Computed values

PBE predicts that ordered NbW0.5Mo0.5O4 [C2/m] has a density of 7.065 g/cm³, a mean distance to the nearest neighbour of 2.007 Å, a lattice constant a of 9.937 Å, a lattice constant b of 5.647 Å, a lattice constant c of 4.973 Å and a β of the conventional cell of 90.34 °.
LDA predicts that Nb4C3N [Pm-3m] (remark: doubtful) has a density of states within about 0.2 eV of the Fermi level of 0.367 states/eV per atom.
When unstrained Bi2Te3 (R-3m) is measured, the hole mass is 0.2 m_e (300 K). PBE+D3(BJ) gives bismuth(III) telluride (Bi2Te3) [R-3m] (-1.5% biaxial strain in the (0001) plane) a hole mass (harmonic mean over directions) of 0.057 m_e, an energy relative to the unstrained cell of 3.356 meV/atom and a mean in-plane stress, positive in tension of -1.035 GPa.
PBEsol predicts that CoPd [Pmmn] (+0.75% biaxial strain in the (010) plane) has a volume of 12.7 Å³ per atom.
PBEsol predicts that Cd3Zn4S4Se3 [R3m] has a volume of 22.9 Å³ per atom.
revPBE gives Ba2BiTaO6 [P4/mmm] (at 7.5 GPa) (remark: doubtful) a density of states within about 0.2 eV of the Fermi level of 0.109 states/eV per atom.
vdW-DF-cx gives ordered In0.75Ga0.25As0.5Sb0.5 [R3m] (-0.5% uniaxial strain along [11-20]) an energy relative to the unstrained cell of 0.106 meV/atom and a uniaxial stress, positive in tension of -0.268 GPa.
CHGNet 0.3.0 (machine-learned potential) predicts that alpha-rhombohedral boron (+1.2% shear strain between [1-100] and [0001]) has an energy relative to the unstrained cell of 0.349 meV/atom and a shear stress of 1.411 GPa.
PBEsol predicts that Al5P4As [Imm2] (remark: doubtful) has a mean electronic relative permittivity of 8.572 and a long-wavelength refractive index (mean over directions) of 2.928.
In the lab, HfB2 (P6/mmm) shows a density of 11.2 g/cm³ (AlB2 type, X-ray density) and a = 3.14, c = 3.47 Å (C32). r2SCAN gives AlB2-type hafnium diboride [P6/mmm] a density of 11.24 g/cm³, a mean distance to the nearest neighbour of 2.042 Å, a lattice constant a of 3.133 Å, a lattice constant c of 3.478 Å and a mean distance from the Hf site to its 12 nearest neighbours of 2.509 Å.
RPBE predicts that tin(IV) sulfide (SnS2) [Fm-3m] has a density of states within about 0.2 eV of the Fermi level of 0.864 states/eV per atom.
r2SCAN gives a sheet of Sc2Sn2S5 an ionization potential of 5.75 eV.
Experiment gives unstrained NiS (P63/mmc) a volume of 13.71 Å³/atom (300 K, diffraction). MACE-MPA-0 (machine-learned potential) gives alpha-nickel monosulfide [P6_3/mmc] (+2% biaxial strain in the (0001) plane) a volume of 13.8 Å³ per atom.
r2SCAN predicts that K3ClI2 [P-3m1] has a lowest optical phonon at the zone centre (negative if imaginary) of 45.31 cm⁻¹, a mean electronic relative permittivity of 2.609, a long-wavelength refractive index (mean over directions) of 1.615 and a birefringence (extraordinary less ordinary index) of -0.009.
PBEsol predicts that Li3PS4 [I-42m] (+1% uniaxial strain along [110]) has a volume of 19.2 Å³ per atom.
r2SCAN gives Ti2SnO6 [C2] (+1% biaxial strain in the (001) plane) a longest distance from O to its first shell of neighbours of 1.943 Å and a strain normal to the (001) plane of -0.083 %.